At the MACE-MPA-0+D3(BJ) (machine-learned potential) level, FeC6Sn2N6 in P-3, No. 147 (remark: doubtful: it relaxed to a cell whose proportions differ from the given one's by over 8%) shows a volume of 16.0 Å^3/atom.
According to HISS, Al8Ag8Ca3Sr in I4mm, No. 107 has a volume of 21.3 Å^3/atom.
According to DFT-PBEsol, SrAg2TeS in Cmcm has a volume of 24.9 Å^3/atom.
According to DFT-PBEsol, Ni9Y2Mg in R3m, No. 160 has a volume of 13.3 Å^3/atom.
According to hybrid DFT (HSE06), CsCO in I4/mmm, No. 139 has a volume of 21.9 Å^3/atom.
According to MACE-MPA-0 (machine-learned potential), PdAl in P213 has a volume of 14.6 Å^3/atom.
At the PET-OMat-S (machine-learned potential) level, KN3 in R-3m, No. 166 shows a volume of 21.3 Å^3/atom. As measured, KN3 (I4/mcm) has a volume of 16.62 Å³/atom (diffraction).
At the rev-vdW-DF2 level, PdTa2S4Te2 in C2/m shows a volume of 21.7 Å^3/atom.
According to Stillinger-Weber (force field), Hg11CdS12 in Pm, No. 6 has a volume of 25.1 Å^3/atom.
At the DFT-PBEsol level, GaNiTa in P-6m2, No. 187 shows a volume of 13.9 Å^3/atom.
According to r²SCAN+D4, Cd2HgS2Te in I-4m2 has a volume of 28.3 Å^3/atom.
At the DFT (r2SCAN) level, In2SbSe in P4/mmm, No. 123 shows a volume of 26.5 Å^3/atom.
According to PET-OMAD-S (machine-learned potential), AgZn3Cu2Y6 in I4mm, No. 107 has a volume of 21.5 Å^3/atom.
According to r²SCAN+rVV10, Cr3MnO8 in Cm has a volume of 10.8 Å^3/atom.
At the DFT (LDA) level, CoFeN2 in P-4m2, No. 115 shows a volume of 9.0 Å^3/atom.
According to DFT (r2SCAN), Zr3Ti3Sn2 in Pm has a volume of 20.3 Å^3/atom.